Calculations on PdCaPO₆ (P312, trigonal) (ε_biax = -3.6% in the (0001) plane) with LDA yield a strain energy E_s of 33.73 meV per atom and a half-trace of the in-plane stress tensor (compression negative) of -13.91 GPa.

Calculations on C₂₄H₁₈N₆ (P-1, triclinic) with optB86b-vdW yield a calculated bandgap of 0.19 eV.

With HSE06, we obtain for InAgSeS (R3m, rhombohedral) a heat of formation of -0.45 eV per atom.

With PBEsol, we obtain for Fe3Ni (Pm-3n) (remark: doubtful) a DOS within ~0.2 eV of E_F of 1.082 states/eV per atom and a spin polarization ratio near the Fermi energy of -57.45 %.

Calculations on C9H5N (P-1) with rVV10 yield an atomic volume of 10.8 Å^3/atom. Experimentally, it has a volume of 11.28 Å³/atom (120 K, diffraction).

With r2SCAN+rVV10, we obtain for SnHf₃Se₇Te (P3m1, trigonal) an atomic volume of 26.3 Å^3/atom.

With SCAN+rVV10, we obtain for In₂PtPdLa₂N₂ (P2₁/m, monoclinic) (remark: doubtful: it includes the strain energy of another functional's geometry) a heat of formation of -0.93 eV per atom.

Calculations on InB₅P₃As₃ (Cm, monoclinic) ([100]–[010] shear strain: +3%) with PBEsol yield a DOS within ~0.4 eV of E_F of 0.120 states/eV per atom, a strain energy E_s of 3.297 meV per atom and a shear stress of 2.432 GPa.

With optPBE-vdW, we obtain for Nb2VSe4Te2 (P3m1) (remark: doubtful: it includes the strain energy of another functional's geometry) a heat of formation of -0.65 eV per atom.

Calculations on V2W2S7Te (P3m1) (on the lattice of Nb2W2S7Te) with r2SCAN+D3(BJ) yield a magnetic moment of 0.16 Bohr magnetons per atom.

Calculations on HfSn3S6Se2 (P3m1) (-1.5% biaxial strain in the (10-10) plane) with r2SCAN+D3(BJ) yield an atomic volume of 23.1 Å^3/atom.

With TPSS, we obtain for L12 TiPd3 (Pm-3m) (-2.4% biaxial strain in the (111) plane) (remark: doubtful: the average over energy may be far from the value at the Fermi level itself, and can even change the other way) a DOS within ~0.2 eV of E_F of 0.526 states/eV per atom and an average Fermi velocity of 2.212 10⁵ m/s.

With r2SCAN, we obtain for Sc6In2CN (P4/mmm) an a-axis lattice constant of 4.507 Å, a length of lattice vector c of 9.013 Å, a density of 4.766 g cm⁻³ and an average nearest-neighbor distance of 2.434 Å.

Calculations on intermetallic Sc₆Zn₇ (R-3m, rhombohedral) with PBEsol yield a DOS within ~0.4 eV of E_F of 1.076 states/eV per atom, a Hill-averaged shear modulus G_H of 33.59 GPa, a Young's modulus E in the Hill approximation of 88.35 GPa, a C11 of 122.4 GPa, a C12 of 55.60 GPa and a C13 of 60.15 GPa.

With r2SCAN+D3(BJ), we obtain for Sr2SeI2 (P-3m1) (on the lattice of Sr2TeI2) a median of the optical transition energies of 6.953 eV.

Calculations on stannite-type ZnCu₂SiTe₄ (+3% [110] uniaxial strain) with r2SCAN yield an atomic volume of 26.9 Å^3/atom.

Calculations on Pd2NiIn4 (R-3m) with SevenNet-l3i5 (machine-learned potential) yield a C44 of 28.84 GPa, a Poisson's ratio (Hill) of 0.426, a speed of sound (longitudinal, polycrystalline) of 3.460 km/s, a shear sound speed (polycrystalline) of 1.242 km/s and a Debye characteristic temperature from elastic data of 152.8 K.

With HSE06, we obtain for Hg₇MgS₄Se₄ (P3m1, trigonal) a calculated bandgap of 0.21 eV.

With r2SCAN, we obtain for K₄NiO₄ (potassium nickel oxide) (C2/m, monoclinic) ((010)-layered antiferromagnetic order) an atomic volume of 17.5 Å^3/atom.

Calculations on Hf₂TaTiO₈ (hafnium tantalum titanium oxide) (C222, orthorhombic) with PET-OMat-S (machine-learned potential) yield a frequency of the lowest Γ-point optical mode (negative values denote imaginary frequencies) of 95.80 1/cm.

With r2SCAN, we obtain for NbCr6Mo (P4/mmm) (+1.12% shear strain between [100] and [001]) an average nearest-neighbor distance of 2.522 Å, a minimum first-shell coordination distance d_min of Mo of 2.519 Å and a longest Mo bond length in the first coordination shell of 2.539 Å.

Calculations on fergusonite NbLaO₄ ([100]–[010] shear strain: +1.5%) with r2SCAN (remark: doubtful) yield a hole effective mass (harmonic mean over directions) of 1.853 m₀.

With SOGGA, we obtain for HfCo₂NiSi₅ (hafnium cobalt nickel silicide) (P3m1, trigonal) an atomic volume of 13.6 Å^3/atom.

With PBEsol, we obtain for Cd₅SSeTe₃ (R3m, rhombohedral) (ε_biax = +4.5% in the (0001) plane) a m_e* of 0.06 m₀.

Calculations on Ga₄AlSb₅ (gallium aluminum antimonide) (Cm, monoclinic) (ε_biax = -0.8% in the (11-20) plane) with r2SCAN yield a calculated bandgap of 0.53 eV. In the lab, Al0.2Ga0.8Sb (alloy, F-43m) shows a band gap of 0.94 eV (300 K, cast ingot, p-type 8.6e17 to 2.8e18 cm-3, optical).

Calculations on intermetallic LuGa₃ (I4/mmm, tetragonal) with PBEsol+SOC yield a DOS within ~0.4 eV of E_F of 0.474 states/eV per atom.

With PBEsol+D3, we obtain for RbNa₅As₂ (rubidium sodium arsenide) (Immm, orthorhombic) (remark: doubtful: it includes the strain energy of another functional's geometry) a heat of formation of -0.38 eV per atom.

With LDA, we obtain for In₂GaAlN₄ (indium gallium aluminum nitride) (Amm2, orthorhombic) (+1% [100] uniaxial strain) a calculated minimum direct band gap of 0.732 eV.

With N12-SX, we obtain for Cs3Ag2I (P4/mmm) (-1.5% uniaxial strain along [100]) a calculated minimum direct band gap of 1.311 eV.

With PET-MAD-S 1.6 (machine-learned potential), we obtain for Au₂CuSb (gold copper antimonide) (P4/mmm, tetragonal) a B_0 of 108 GPa.

With GW (G0W0 from HSE06), we obtain for WCl₆ (tungsten chloride) (P-31m, trigonal) a calculated bandgap of 3.43 eV.

With PBE0, we obtain for alpha-B₂O₃ (initial structure: P3121) a calculated bandgap of 9.20 eV. In the lab, it shows a band gap of 9.0 eV (α, hexagonal).